{"compound": "Li8Mn3Hf4O15", "space_group": "Cm", "method": "r²SCAN+U", "magnetization M [μ_B/atom]": 0.0}
{"compound": "PtSi2As4", "space_group": "P-3", "method": "r²SCAN+rVV10", "magnetization M [μ_B/atom]": 0.0}
{"compound": "TiIrO4", "space_group": "P-3m1", "method": "r²SCAN", "calculated density [g/cm³]": 6.10, "decomposition energy (negative if stable) [meV per atom]": 269, "energy of cohesion [eV per atom]": 5.73, "total density of states (TDOS) at EF [per eV per atom]": 0.44}
{"compound": "Ba2CoAs2", "space_group": "Ibam", "method": "r²SCAN", "V/N [Å^3/atom]": 30}
{"compound": "Y2MnNi2Ge5", "space_group": "Ibam", "method": "r²SCAN", "V/N [Å^3/atom]": 17}
{"compound": "CaFeAlGe2", "space_group": "P3m1", "method": "r²SCAN", "ΔHf [eV per atom]": -0.3}
{"compound": "MnSeO3", "space_group": "Pnma", "method": "r²SCAN+U+rVV10", "V/N [Å^3/atom]": 12, "experimental value": "volume 12.33 Å³/atom (diffraction)"}
{"compound": "MgCdO2", "space_group": "I41/amd", "method": "r²SCAN", "V/N [Å^3/atom]": 11}
{"compound": "Cu(OH)Br", "space_group": "P-1", "method": "r²SCAN+rVV10", "V/N [Å^3/atom]": 14}
{"compound": "rhombohedral BiAlO3", "space_group": "R3c", "method": "r²SCAN", "ΔHf [eV per atom]": -2.3}
{"compound": "Hf2Al5Ge", "space_group": "P-4m2", "method": "r²SCAN", "ΔHf [eV per atom]": -0.4}
{"compound": "NaCa3RuO6", "space_group": "R-3c", "method": "r²SCAN", "V/N [Å^3/atom]": 12}